Relaxed structures from a DFT study of Re on In's site in InN (P63mc)

They can include metastable forms and reference structures, such as a clean host or a free molecule. Learned potentials proposed many of the starting structures, and made any amorphous part.

A periodic cell (In35N36Re, charge +4), relaxed in r2SCAN with forces of up to 0.15 eV/Å left:
72
Lattice="10.6423 0 0 5.3212 9.2165 0 0 0 11.4437" pbc="T T T"
In 3.621 2.108 0.012
In 7.044 2.106 0.011
In 8.791 5.157 0.014
In 12.507 5.153 0.012
In 7.09 8.103 0.014
In 14.214 8.115 0.012
In 10.653 8.198 0.02
N 10.644 2.046 1.835
N 3.548 2.051 2.144
N 7.101 2.054 2.144
N 8.867 5.118 2.145
N 12.42 5.114 2.143
N 7.094 8.19 2.144
N 14.2 8.19 2.143
N 5.322 5.118 2.156
N 10.647 8.192 2.172
In 1.865 0.971 2.871
In 5.324 1.015 2.869
In 8.779 0.969 2.874
In 3.558 4.101 2.876
In 7.087 4.103 2.876
In 10.643 4.197 2.873
In 5.324 7.155 2.874
In 8.882 7.174 2.872
In 12.411 7.171 2.87
N 1.773 1.03 5
N 5.329 1.033 5.026
N 8.883 1.031 5.002
N 3.551 4.097 5.031
N 7.106 4.099 5.032
N 10.649 4.09 5.003
N 5.331 7.176 5.029
N 8.874 7.17 5.029
N 12.43 7.17 5.027
In 10.65 2.05 5.686
In 3.56 2.056 5.71
In 7.097 2.058 5.713
In 5.327 5.124 5.703
In 8.87 5.128 5.713
In 12.43 5.127 5.71
In 7.102 8.188 5.711
In 10.652 8.198 5.704
In 14.201 8.187 5.712
N 3.543 2.04 7.903
N 7.104 2.042 7.906
N 10.644 2.044 7.87
N 5.323 5.116 7.871
N 8.878 5.114 7.908
N 12.41 5.115 7.903
N 7.098 8.196 7.906
N 10.646 8.19 7.871
N 14.193 8.196 7.904
In 1.77 1.025 8.472
In 5.324 1.006 8.549
In 8.877 1.024 8.479
In 3.56 4.1 8.541
In 7.085 4.1 8.545
In 10.646 4.085 8.47
In 5.323 7.151 8.546
In 8.886 7.174 8.548
In 12.405 7.175 8.549
N 5.331 1.018 10.733
N 3.553 4.096 10.714
N 7.104 4.098 10.716
N 5.33 7.17 10.719
N 8.891 7.178 10.729
N 12.417 7.177 10.733
N 1.531 1.184 10.847
N 9.117 1.169 10.846
N 10.661 3.804 10.841
Re 10.646 2.051 11.438
In 5.328 5.121 11.44

A periodic cell (In35N36Re, charge +2, atomic moments summing to 1.8 μB), relaxed in r2SCAN with forces of up to 0.19 eV/Å left:
72
Lattice="10.6423 0 0 5.3212 9.2165 0 0 0 11.4437" pbc="T T T"
In 3.573 2.077 0.003
In 7.086 2.08 0.003
In 8.837 5.138 0.001
In 12.461 5.124 0.004
In 7.094 8.161 0.001
In 10.657 8.199 0.004
In 14.213 8.162 0.004
N 10.637 2.045 1.905
N 8.869 5.118 2.146
N 7.097 8.188 2.147
N 3.544 2.047 2.154
N 7.093 2.051 2.154
N 5.325 5.119 2.154
N 12.418 5.112 2.155
N 10.648 8.19 2.163
N 14.195 8.185 2.156
In 1.801 1.002 2.838
In 8.828 0.999 2.845
In 10.639 4.131 2.839
In 5.319 1.017 2.86
In 3.557 4.097 2.866
In 7.09 4.098 2.867
In 5.324 7.16 2.866
In 8.878 7.171 2.858
In 12.414 7.164 2.862
N 1.77 1.032 4.992
N 5.327 1.03 5.026
N 8.88 1.029 4.999
N 3.555 4.099 5.027
N 7.106 4.101 5.03
N 10.649 4.088 4.99
N 5.331 7.175 5.029
N 8.876 7.17 5.023
N 12.428 7.167 5.028
In 3.553 2.054 5.708
In 7.101 2.055 5.71
In 10.647 2.05 5.689
In 5.329 5.125 5.713
In 8.877 5.125 5.711
In 12.425 5.12 5.71
In 7.103 8.197 5.708
In 10.653 8.197 5.711
In 14.199 8.194 5.71
N 3.542 2.042 7.893
N 7.105 2.043 7.9
N 10.641 2.046 7.861
N 5.325 5.119 7.881
N 8.884 5.115 7.898
N 12.409 5.111 7.896
N 7.101 8.204 7.894
N 10.649 8.192 7.88
N 14.194 8.199 7.9
In 1.764 1.033 8.531
In 8.88 1.028 8.524
In 10.645 4.08 8.536
In 5.322 1.017 8.56
In 3.554 4.096 8.561
In 7.095 4.098 8.559
In 5.328 7.163 8.559
In 8.88 7.173 8.556
In 12.414 7.167 8.56
N 5.33 1.028 10.741
N 3.559 4.098 10.732
N 7.111 4.1 10.729
N 5.336 7.175 10.729
N 8.886 7.178 10.732
N 12.426 7.167 10.74
N 1.593 1.148 10.8
N 9.059 1.118 10.818
N 10.661 3.883 10.823
Re 10.641 2.048 11.419
In 5.333 5.124 11.432

A periodic cell (In35N36Re, charge +3, atomic moments summing to 0.9 μB), relaxed in r2SCAN with forces of up to 0.13 eV/Å left:
72
Lattice="10.6423 0 0 5.3212 9.2165 0 0 0 11.4437" pbc="T T T"
In 3.598 2.096 0.018
In 7.063 2.103 0.007
In 5.331 5.127 -0.001
In 8.82 5.147 0.003
In 12.486 5.14 0.016
In 7.096 8.136 0.003
In 14.216 8.133 0.003
In 10.654 8.205 0.019
N 10.643 2.04 1.851
N 8.869 5.119 2.139
N 7.1 8.183 2.139
N 14.197 8.187 2.143
N 3.549 2.052 2.161
N 7.099 2.055 2.151
N 5.322 5.121 2.161
N 12.42 5.114 2.154
N 10.65 8.194 2.175
In 1.835 0.978 2.849
In 10.639 4.16 2.845
In 5.324 1.022 2.872
In 8.798 0.978 2.858
In 3.557 4.099 2.878
In 7.09 4.103 2.87
In 5.327 7.161 2.868
In 8.881 7.17 2.865
In 12.413 7.168 2.869
N 1.774 1.028 4.992
N 5.33 1.033 5.033
N 8.882 1.029 4.995
N 3.551 4.097 5.038
N 7.106 4.1 5.03
N 10.649 4.087 4.987
N 5.331 7.176 5.029
N 8.876 7.17 5.026
N 12.429 7.169 5.029
In 10.651 2.048 5.683
In 3.556 2.053 5.713
In 7.101 2.057 5.714
In 5.329 5.124 5.707
In 8.875 5.124 5.707
In 12.424 5.122 5.711
In 7.105 8.191 5.709
In 10.653 8.198 5.707
In 14.2 8.19 5.713
N 3.538 2.038 7.906
N 7.106 2.042 7.907
N 10.638 2.039 7.86
N 5.32 5.115 7.876
N 8.877 5.114 7.897
N 12.405 5.111 7.902
N 7.099 8.195 7.902
N 10.648 8.193 7.875
N 14.192 8.197 7.905
In 1.76 1.024 8.495
In 8.877 1.024 8.507
In 10.638 4.077 8.498
In 8.886 7.171 8.549
In 5.323 1.012 8.559
In 3.554 4.098 8.555
In 7.088 4.101 8.553
In 5.324 7.152 8.552
In 12.405 7.169 8.556
N 5.33 1.028 10.741
N 3.555 4.101 10.727
N 7.106 4.111 10.722
N 5.336 7.177 10.722
N 8.893 7.18 10.728
N 12.418 7.174 10.739
N 1.562 1.189 10.819
N 9.081 1.15 10.848
N 10.675 3.828 10.81
Re 10.641 2.045 11.422

A periodic cell (In69N70Re, charge +3, atomic moments summing to 0.9 μB), relaxed in r2SCAN:
140
Lattice="10.6423 6.1444 -5.7219 3.5474 12.2887 5.7219 12.4161 -3.0722 5.7219" pbc="T T T"
N 10.641 8.186 -3.873
N 8.879 5.125 -3.594
N 12.415 5.122 -3.595
In 7.088 4.089 -2.888
In 10.646 4.083 -2.875
In 8.81 7.132 -2.879
In 12.46 7.133 -2.887
N 7.099 4.1 -0.725
N 10.646 4.097 -0.715
N 14.197 4.098 -0.714
N 17.768 4.096 -0.716
N 8.887 7.177 -0.745
N 12.402 7.176 -0.748
N 15.963 7.167 -0.718
N 10.645 10.221 -0.748
N 14.194 10.242 -0.709
N 12.416 13.31 -0.719
In 10.634 2.047 -0.03
In 14.19 2.048 -0.027
In 3.582 2.088 -0.002
In 7.085 2.052 -0.033
In 5.336 5.128 -0.027
In 8.873 5.119 -0.026
In 12.419 5.122 -0.028
In 15.969 5.123 -0.026
In 19.474 5.167 -0.011
In 7.097 8.196 -0.026
In 10.646 8.194 -0.003
In 14.189 8.195 -0.024
In 17.721 8.206 -0.023
In 8.874 11.266 -0.027
In 12.418 11.262 -0.023
In 15.97 11.268 -0.016
In 14.193 14.316 -0.025
N 5.323 -1.022 2.149
N 17.74 2.048 2.143
N 3.536 2.052 2.144
N 7.084 2.051 2.136
N 1.771 5.105 2.14
N 5.316 5.116 2.137
N 8.869 5.122 2.138
N 12.416 5.127 2.137
N 15.965 5.117 2.144
N 19.52 5.126 2.137
N 7.098 8.189 2.139
N 14.185 8.188 2.141
N 17.737 8.186 2.145
N 21.285 8.185 2.131
N 8.877 11.262 2.139
N 12.411 11.263 2.142
N 19.513 11.259 2.143
N 10.642 14.339 2.143
N 14.186 14.34 2.143
N 17.735 14.339 2.143
N 10.644 2.046 2.16
N 14.18 2.041 2.164
N 10.642 8.192 2.151
N 15.962 11.264 2.156
In 5.327 1.02 2.84
In 8.854 1.034 2.819
In 12.409 1.011 2.764
In 15.969 1.027 2.824
In 7.094 4.101 2.833
In 10.645 4.107 2.822
In 14.184 4.102 2.825
In 17.727 4.092 2.835
In 5.325 7.164 2.832
In 8.869 7.167 2.841
In 12.416 7.171 2.844
In 15.958 7.168 2.835
In 23.052 7.216 2.833
In 7.108 10.235 2.821
In 10.646 10.239 2.845
In 14.184 10.237 2.831
In 17.738 10.238 2.835
In 21.283 10.253 2.841
In 8.873 13.305 2.827
In 12.415 13.307 2.836
In 15.962 13.314 2.835
In 19.505 13.307 2.836
In 17.751 16.375 2.839
In 3.559 4.102 2.857
In 19.499 7.178 2.852
N 8.873 1.03 4.99
N 15.961 1.023 4.994
N 7.099 4.097 5.001
N 10.662 4.07 4.996
N 14.171 4.064 4.999
N 17.743 4.095 4.999
N 5.325 7.17 5
N 8.87 7.166 5.008
N 12.415 7.161 5.016
N 15.957 7.155 5.012
N 19.515 7.17 5.011
N 3.554 10.241 4.988
N 10.638 10.24 5.016
N 14.182 10.233 5.011
N 17.742 10.232 5.013
N 21.293 10.245 5.009
N 7.086 10.267 4.996
N 8.836 13.311 5.001
N 12.405 13.311 5.013
N 15.961 13.317 5.013
N 19.514 13.312 5.015
N 23.075 13.339 5.004
N 10.845 -1.92 5.112
N 13.978 -1.892 5.079
N 12.437 0.754 5.06
Re 12.41 -1.031 5.683
In 10.592 2.064 5.71
In 14.237 2.055 5.717
In 8.869 5.118 5.696
In 12.416 5.12 5.703
In 15.96 5.106 5.688
In 7.095 8.191 5.695
In 10.639 8.19 5.703
In 14.186 8.187 5.695
In 17.732 8.183 5.693
In 5.312 11.208 5.706
In 8.871 11.264 5.703
In 12.412 11.263 5.696
In 15.961 11.261 5.653
In 19.512 11.262 5.696
In 23.065 11.268 5.696
In 21.284 14.337 5.697
In 24.853 14.284 5.704
N 15.959 11.258 7.848
N 12.418 5.117 7.871
N 15.961 5.106 7.857
N 10.637 8.189 7.873
N 14.191 8.197 7.891
N 17.735 8.191 7.884
N 12.424 11.262 7.893
N 19.5 11.258 7.889
In 15.964 7.147 8.538
In 14.196 10.241 8.487
In 17.724 10.237 8.486
In 14.189 4.099 8.561
In 12.405 7.166 8.552
In 10.638 10.232 8.554

A periodic cell (In69N70Re, charge +4), relaxed in r2SCAN:
140
Lattice="10.6423 6.1444 -5.7219 3.5474 12.2887 5.7219 12.4161 -3.0722 5.7219" pbc="T T T"
N 10.642 8.194 -3.903
N 8.882 5.131 -3.587
N 12.41 5.128 -3.583
In 7.086 4.087 -2.882
In 10.644 4.082 -2.859
In 8.787 7.124 -2.857
In 12.497 7.123 -2.86
N 7.1 4.1 -0.721
N 10.645 4.098 -0.703
N 14.196 4.101 -0.708
N 17.771 4.095 -0.716
N 8.886 7.178 -0.734
N 12.401 7.179 -0.737
N 15.958 7.169 -0.717
N 10.646 10.222 -0.735
N 14.193 10.241 -0.706
N 12.416 13.306 -0.716
In 10.632 2.049 -0.023
In 3.61 2.102 -0.001
In 7.087 2.053 -0.029
In 14.193 2.052 -0.028
In 5.342 5.132 -0.023
In 8.872 5.118 -0.013
In 12.418 5.121 -0.016
In 15.968 5.126 -0.024
In 19.454 5.175 0
In 7.094 8.197 -0.013
In 10.644 8.194 0.007
In 14.191 8.199 -0.008
In 17.714 8.209 -0.018
In 8.869 11.267 -0.016
In 12.424 11.262 -0.008
In 15.971 11.268 -0.008
In 14.193 14.308 -0.018
N 3.535 2.054 2.134
N 7.083 2.055 2.139
N 17.747 2.053 2.144
N 1.773 5.105 2.134
N 5.314 5.115 2.139
N 8.867 5.123 2.147
N 12.415 5.13 2.145
N 15.966 5.121 2.146
N 19.523 5.127 2.137
N 7.096 8.189 2.148
N 17.739 8.186 2.149
N 21.284 8.183 2.139
N 8.876 11.26 2.147
N 19.511 11.259 2.149
N 10.647 14.341 2.146
N 14.187 14.345 2.149
N 17.733 14.341 2.149
N 5.321 -1.021 2.154
N 10.643 2.048 2.176
N 14.186 2.048 2.172
N 10.641 8.192 2.158
N 14.185 8.189 2.153
N 12.412 11.264 2.153
N 15.961 11.264 2.164
In 12.415 1.02 2.731
In 5.333 1.019 2.843
In 8.85 1.035 2.819
In 15.977 1.032 2.816
In 7.092 4.103 2.839
In 10.643 4.113 2.83
In 14.185 4.113 2.826
In 17.722 4.093 2.84
In 5.326 7.163 2.839
In 8.869 7.169 2.849
In 15.958 7.171 2.843
In 7.11 10.233 2.83
In 14.185 10.238 2.844
In 17.736 10.238 2.842
In 21.281 10.261 2.847
In 8.881 13.302 2.826
In 12.418 13.309 2.843
In 15.961 13.315 2.842
In 19.504 13.309 2.84
In 17.754 16.373 2.847
In 3.562 4.104 2.865
In 12.415 7.174 2.854
In 19.495 7.178 2.864
In 23.057 7.264 2.864
In 10.646 10.238 2.853
N 8.87 1.024 4.991
N 15.961 1.021 4.987
N 7.099 4.097 5.007
N 10.661 4.074 5.003
N 14.168 4.068 5
N 17.742 4.096 5.001
N 5.325 7.17 5.006
N 8.871 7.168 5.014
N 12.415 7.162 5.023
N 15.958 7.155 5.019
N 19.514 7.168 5.019
N 3.549 10.24 4.991
N 10.638 10.241 5.023
N 14.182 10.235 5.024
N 17.745 10.232 5.023
N 21.294 10.243 5.013
N 7.086 10.265 5.004
N 8.835 13.307 5
N 12.405 13.314 5.02
N 15.961 13.323 5.023
N 19.516 13.315 5.02
N 23.076 13.34 5.006
N 10.899 -1.9 5.105
N 13.93 -1.895 5.107
N 12.418 0.725 5.103
In 15.963 11.264 5.649
Re 12.416 -1.022 5.701
In 10.559 2.082 5.725
In 14.267 2.074 5.721
In 8.866 5.124 5.702
In 12.414 5.125 5.711
In 15.962 5.11 5.693
In 7.097 8.187 5.701
In 10.64 8.191 5.709
In 14.186 8.185 5.697
In 17.731 8.182 5.698
In 5.31 11.175 5.724
In 8.871 11.26 5.709
In 12.409 11.265 5.697
In 19.517 11.265 5.694
In 23.066 11.265 5.699
In 21.285 14.337 5.699
In 24.851 14.259 5.72
N 12.419 5.117 7.877
N 15.963 5.105 7.861
N 10.637 8.189 7.879
N 14.192 8.197 7.897
N 17.736 8.192 7.896
N 12.422 11.265 7.898
N 15.963 11.265 7.856
N 19.508 11.262 7.894
In 15.963 7.146 8.54
In 14.195 10.243 8.459
In 17.733 10.241 8.451
In 14.191 4.108 8.566
In 12.405 7.168 8.554
In 10.637 10.231 8.554

A periodic cell (In69N70Re, charge +3, atomic moments summing to 0.8 μB), relaxed in r2SCAN with forces of up to 0.11 eV/Å left:
140
Lattice="10.6423 6.1444 -5.7219 3.5474 12.2887 5.7219 12.4161 -3.0722 5.7219" pbc="T T T"
N 10.646 8.189 -3.882
N 8.881 5.127 -3.593
N 12.411 5.122 -3.592
In 7.089 4.089 -2.889
In 10.644 4.08 -2.872
In 8.811 7.131 -2.876
In 12.467 7.131 -2.88
N 7.098 4.1 -0.726
N 10.645 4.097 -0.713
N 14.195 4.099 -0.715
N 17.768 4.095 -0.719
N 8.888 7.177 -0.744
N 12.401 7.177 -0.744
N 15.961 7.167 -0.72
N 10.645 10.221 -0.744
N 14.193 10.242 -0.711
N 12.414 13.31 -0.72
In 10.634 2.047 -0.028
In 14.189 2.049 -0.028
In 3.587 2.091 -0.003
In 7.086 2.051 -0.035
In 5.336 5.128 -0.028
In 8.872 5.119 -0.024
In 12.418 5.121 -0.025
In 15.968 5.122 -0.027
In 19.47 5.166 -0.011
In 7.097 8.193 -0.026
In 10.646 8.193 0.001
In 14.19 8.196 -0.023
In 17.719 8.206 -0.024
In 8.874 11.264 -0.024
In 12.419 11.262 -0.022
In 15.969 11.268 -0.017
In 14.192 14.313 -0.025
N 5.319 -1.021 2.148
N 3.533 2.053 2.14
N 7.081 2.054 2.134
N 17.744 2.051 2.141
N 1.77 5.104 2.138
N 5.316 5.116 2.136
N 8.868 5.123 2.139
N 12.418 5.129 2.139
N 15.968 5.12 2.142
N 19.525 5.126 2.135
N 7.098 8.188 2.139
N 14.186 8.189 2.142
N 17.738 8.187 2.144
N 21.286 8.183 2.134
N 8.878 11.262 2.14
N 12.412 11.263 2.143
N 19.511 11.258 2.143
N 10.646 14.34 2.143
N 14.186 14.339 2.143
N 17.732 14.338 2.142
N 10.642 2.047 2.164
N 14.183 2.043 2.165
N 10.643 8.192 2.153
N 15.963 11.264 2.154
In 5.326 1.021 2.839
In 8.849 1.036 2.816
In 12.411 1.013 2.756
In 15.974 1.03 2.821
In 7.094 4.102 2.833
In 10.645 4.11 2.822
In 14.187 4.106 2.822
In 17.729 4.094 2.834
In 5.326 7.163 2.831
In 8.87 7.167 2.841
In 12.418 7.172 2.846
In 15.958 7.17 2.836
In 23.055 7.222 2.84
In 7.111 10.233 2.821
In 10.648 10.239 2.846
In 14.185 10.237 2.832
In 17.736 10.238 2.837
In 21.282 10.253 2.842
In 8.878 13.305 2.825
In 12.416 13.307 2.838
In 15.961 13.312 2.836
In 19.503 13.307 2.836
In 17.749 16.374 2.839
In 3.559 4.103 2.856
In 19.498 7.177 2.853
N 8.871 1.027 4.989
N 15.959 1.023 4.991
N 7.099 4.098 5.001
N 10.662 4.072 4.996
N 14.169 4.066 4.997
N 17.743 4.095 4.997
N 5.325 7.171 5
N 8.87 7.167 5.008
N 12.414 7.162 5.016
N 15.957 7.157 5.014
N 19.515 7.168 5.012
N 3.55 10.24 4.987
N 10.638 10.24 5.017
N 14.181 10.234 5.012
N 17.742 10.232 5.015
N 21.291 10.243 5.01
N 7.087 10.267 4.995
N 8.834 13.31 4.999
N 12.405 13.31 5.014
N 15.96 13.318 5.014
N 19.512 13.311 5.015
N 23.073 13.34 5.002
N 10.863 -1.91 5.11
N 13.97 -1.898 5.086
N 12.427 0.748 5.067
Re 12.418 -1.028 5.684
In 10.58 2.07 5.714
In 14.242 2.06 5.717
In 8.868 5.12 5.696
In 12.416 5.122 5.704
In 15.961 5.107 5.686
In 7.096 8.19 5.695
In 10.64 8.19 5.702
In 14.186 8.187 5.694
In 17.733 8.183 5.694
In 5.311 11.195 5.711
In 8.873 11.263 5.704
In 12.411 11.262 5.695
In 15.961 11.261 5.651
In 19.513 11.262 5.696
In 23.063 11.267 5.696
In 21.282 14.335 5.696
In 24.851 14.279 5.707
N 12.417 5.114 7.87
N 15.961 5.103 7.854
N 10.636 8.188 7.873
N 14.19 8.193 7.893
N 17.737 8.189 7.888
N 12.42 11.263 7.894
N 15.961 11.259 7.85
N 19.503 11.26 7.891
In 15.964 7.142 8.536
In 14.194 10.24 8.474
In 17.728 10.237 8.478
In 14.189 4.099 8.56
In 12.403 7.163 8.55
In 10.633 10.231 8.551

A periodic cell (In35N36Re, charge +4), relaxed in HSE06 with forces of up to 0.33 eV/Å left:
72
Lattice="10.6423 0 0 5.3212 9.2165 0 0 0 11.4437" pbc="T T T"
In 3.612 2.105 0.015
In 7.052 2.104 0.014
In 12.499 5.146 0.015
In 8.799 5.15 0.018
In 7.086 8.114 0.017
In 14.217 8.123 0.013
In 10.652 8.197 0.018
N 10.645 2.048 1.799
N 3.548 2.051 2.145
N 7.101 2.054 2.146
N 8.866 5.117 2.147
N 12.422 5.114 2.145
N 7.093 8.189 2.145
N 14.2 8.19 2.144
N 5.323 5.118 2.151
N 10.646 8.192 2.171
In 1.866 0.97 2.863
In 5.324 1.014 2.872
In 8.779 0.97 2.867
In 3.559 4.1 2.881
In 7.086 4.102 2.882
In 10.643 4.199 2.865
In 5.324 7.154 2.879
In 8.881 7.173 2.874
In 12.411 7.171 2.872
N 1.777 1.028 4.992
N 5.33 1.031 5.027
N 8.879 1.029 4.995
N 3.552 4.098 5.033
N 7.105 4.099 5.034
N 10.649 4.096 4.995
N 5.33 7.174 5.031
N 8.876 7.171 5.03
N 12.428 7.17 5.027
In 3.562 2.057 5.71
In 7.096 2.059 5.714
In 10.649 2.051 5.662
In 5.328 5.124 5.711
In 8.867 5.129 5.714
In 12.432 5.128 5.712
In 7.101 8.185 5.711
In 10.652 8.197 5.713
In 14.2 8.185 5.712
N 10.644 2.045 7.847
N 3.542 2.039 7.904
N 7.106 2.041 7.908
N 5.323 5.117 7.879
N 8.881 5.114 7.909
N 12.409 5.114 7.904
N 7.099 8.2 7.905
N 10.646 8.19 7.882
N 14.193 8.198 7.905
In 1.765 1.028 8.461
In 8.882 1.027 8.466
In 3.557 4.098 8.546
In 7.089 4.099 8.548
In 10.646 4.08 8.461
In 5.324 7.156 8.547
In 5.324 1.01 8.554
In 8.883 7.173 8.554
In 12.408 7.173 8.553
N 5.33 1.024 10.742
N 3.549 4.095 10.723
N 7.108 4.097 10.724
N 5.33 7.174 10.725
N 8.883 7.175 10.739
N 12.423 7.173 10.741
N 1.506 1.2 10.847
N 9.139 1.183 10.846
N 10.661 3.769 10.846
Re 10.645 2.045 11.434
In 5.328 5.122 11.435

A periodic cell (In35N36Re, charge +2, net moment 2 μB), relaxed in HSE06:
72
Lattice="10.6423 0 0 5.3212 9.2165 0 0 0 11.4437" pbc="T T T"
In 3.569 2.083 0.005
In 7.087 2.081 0.006
In 8.841 5.127 0.007
In 12.456 5.119 0.003
In 7.087 8.162 0.007
In 10.653 8.197 0.009
In 14.215 8.17 0.003
N 10.646 2.044 1.898
N 3.551 2.049 2.155
N 7.095 2.052 2.156
N 5.323 5.118 2.16
N 8.867 5.119 2.154
N 12.423 5.117 2.152
N 7.098 8.187 2.154
N 10.646 8.19 2.169
N 14.195 8.186 2.153
In 1.803 1.007 2.827
In 8.841 1.004 2.827
In 10.644 4.125 2.824
In 5.323 1.019 2.863
In 3.554 4.097 2.866
In 7.091 4.099 2.868
In 5.323 7.161 2.866
In 8.876 7.169 2.866
In 12.416 7.166 2.862
N 1.772 1.031 4.983
N 5.329 1.03 5.029
N 8.883 1.031 4.984
N 3.554 4.098 5.029
N 7.107 4.099 5.032
N 10.649 4.089 4.981
N 5.332 7.175 5.029
N 8.875 7.171 5.031
N 12.427 7.17 5.028
In 3.552 2.051 5.706
In 7.105 2.052 5.708
In 10.649 2.052 5.681
In 5.329 5.124 5.712
In 8.88 5.122 5.711
In 12.422 5.121 5.705
In 7.103 8.2 5.71
In 10.652 8.197 5.714
In 14.199 8.197 5.705
N 3.539 2.039 7.893
N 7.107 2.04 7.897
N 10.643 2.044 7.853
N 5.324 5.118 7.882
N 8.884 5.113 7.9
N 12.408 5.112 7.893
N 7.099 8.204 7.898
N 10.646 8.191 7.885
N 14.193 8.2 7.894
In 1.761 1.034 8.538
In 8.885 1.028 8.528
In 10.647 4.075 8.533
In 5.323 1.018 8.562
In 3.553 4.096 8.56
In 7.094 4.096 8.562
In 5.324 7.163 8.561
In 8.877 7.171 8.563
In 12.415 7.168 8.561
N 5.328 1.03 10.745
N 3.558 4.101 10.731
N 7.105 4.101 10.733
N 5.331 7.172 10.733
N 8.88 7.173 10.742
N 12.426 7.168 10.744
N 1.599 1.14 10.811
N 9.055 1.13 10.813
N 10.653 3.883 10.811
Re 10.646 2.049 11.409
In 5.329 5.123 11.438

A periodic cell (In35N36Re, charge +3, net moment 1 μB), relaxed in HSE06 with forces of up to 0.14 eV/Å left:
72
Lattice="10.6423 0 0 5.3212 9.2165 0 0 0 11.4437" pbc="T T T"
In 3.591 2.098 0.018
In 7.069 2.102 0.009
In 8.824 5.143 0.006
In 12.481 5.133 0.016
In 7.093 8.139 0.005
In 14.222 8.14 0.007
In 10.658 8.202 0.014
N 10.649 2.047 1.848
N 8.87 5.121 2.142
N 7.101 8.186 2.14
N 14.2 8.187 2.147
N 3.55 2.052 2.159
N 7.099 2.055 2.151
N 5.325 5.12 2.156
N 12.423 5.114 2.156
N 10.651 8.194 2.169
In 1.831 0.984 2.841
In 10.64 4.157 2.841
In 5.323 1.019 2.872
In 8.8 0.98 2.853
In 3.56 4.1 2.877
In 7.091 4.104 2.872
In 5.328 7.158 2.869
In 8.884 7.173 2.866
In 12.414 7.167 2.869
N 1.774 1.03 4.986
N 5.332 1.032 5.032
N 8.884 1.03 4.99
N 3.554 4.097 5.035
N 7.108 4.099 5.031
N 10.65 4.09 4.987
N 5.333 7.175 5.028
N 8.878 7.172 5.026
N 12.43 7.17 5.03
In 3.556 2.053 5.709
In 7.103 2.057 5.713
In 10.651 2.051 5.677
In 5.33 5.124 5.71
In 8.876 5.126 5.708
In 12.426 5.123 5.709
In 7.105 8.193 5.706
In 10.655 8.198 5.712
In 14.202 8.191 5.711
N 3.536 2.037 7.901
N 7.108 2.04 7.907
N 10.64 2.04 7.854
N 5.322 5.115 7.878
N 8.881 5.114 7.898
N 12.405 5.109 7.9
N 7.1 8.198 7.897
N 10.649 8.192 7.882
N 14.193 8.198 7.904
In 1.76 1.025 8.5
In 8.881 1.025 8.501
In 10.641 4.074 8.501
In 5.321 1.014 8.559
In 3.553 4.096 8.555
In 7.092 4.101 8.552
In 5.327 7.156 8.551
In 8.883 7.171 8.55
In 12.41 7.166 8.558
N 5.331 1.032 10.745
N 3.557 4.102 10.729
N 7.111 4.108 10.725
N 5.339 7.176 10.724
N 8.889 7.178 10.734
N 12.428 7.171 10.743
N 1.559 1.203 10.818
N 10.685 3.814 10.806
N 9.086 1.155 10.865
Re 10.64 2.044 11.426
In 5.332 5.126 11.437

A periodic cell (In35N36Re, charge +4), relaxed in DD-RSH-CAM:
72
Lattice="10.6423 0 0 5.3212 9.2165 0 0 0 11.4437" pbc="T T T"
In 3.616 2.109 0.016
In 7.048 2.107 0.015
In 12.507 5.148 0.017
In 8.791 5.152 0.019
In 7.085 8.107 0.018
In 14.218 8.118 0.014
In 10.652 8.197 0.016
N 10.645 2.047 1.807
N 3.549 2.051 2.147
N 7.098 2.054 2.147
N 8.865 5.118 2.148
N 12.423 5.115 2.147
N 7.094 8.187 2.147
N 14.2 8.188 2.146
N 5.322 5.117 2.153
N 10.646 8.191 2.169
In 1.87 0.968 2.864
In 5.324 1.012 2.87
In 8.773 0.966 2.869
In 3.56 4.101 2.879
In 7.085 4.102 2.88
In 10.643 4.204 2.867
In 5.324 7.153 2.877
In 8.883 7.174 2.872
In 12.41 7.172 2.87
N 1.776 1.029 4.995
N 5.33 1.032 5.027
N 8.881 1.029 4.997
N 3.553 4.098 5.032
N 7.105 4.099 5.034
N 10.649 4.095 4.997
N 5.331 7.174 5.031
N 8.875 7.171 5.029
N 12.429 7.171 5.027
In 3.562 2.057 5.709
In 7.096 2.059 5.712
In 10.65 2.051 5.663
In 5.328 5.124 5.711
In 8.867 5.129 5.712
In 12.432 5.128 5.71
In 7.102 8.186 5.709
In 10.652 8.197 5.71
In 14.2 8.186 5.711
N 10.644 2.044 7.847
N 3.542 2.039 7.903
N 7.105 2.041 7.907
N 5.323 5.116 7.879
N 8.88 5.114 7.907
N 12.409 5.114 7.903
N 7.098 8.199 7.904
N 10.646 8.19 7.88
N 14.193 8.198 7.904
In 1.764 1.028 8.46
In 8.883 1.028 8.467
In 3.557 4.098 8.545
In 7.089 4.099 8.547
In 10.646 4.079 8.459
In 5.324 7.156 8.547
In 5.324 1.009 8.553
In 8.884 7.173 8.553
In 12.408 7.173 8.552
N 5.33 1.023 10.739
N 3.553 4.096 10.72
N 7.104 4.098 10.722
N 5.33 7.171 10.723
N 8.884 7.175 10.736
N 12.421 7.173 10.738
N 10.661 3.776 10.849
N 1.507 1.198 10.853
N 9.139 1.183 10.853
Re 10.646 2.051 11.44
In 5.328 5.122 11.435
